First-principles data

- filled skutterudite LaFe₄Sb₁₂: TPSS calculated band-gap energy 0.00 eV [experiment: band gap = 0 eV (a metal, no gap)]
- Ti₃AlC₂ MAX phase, uniaxially strained by +1.5% along [0001]: WC cell volume per atom 12.7 Å^3/atom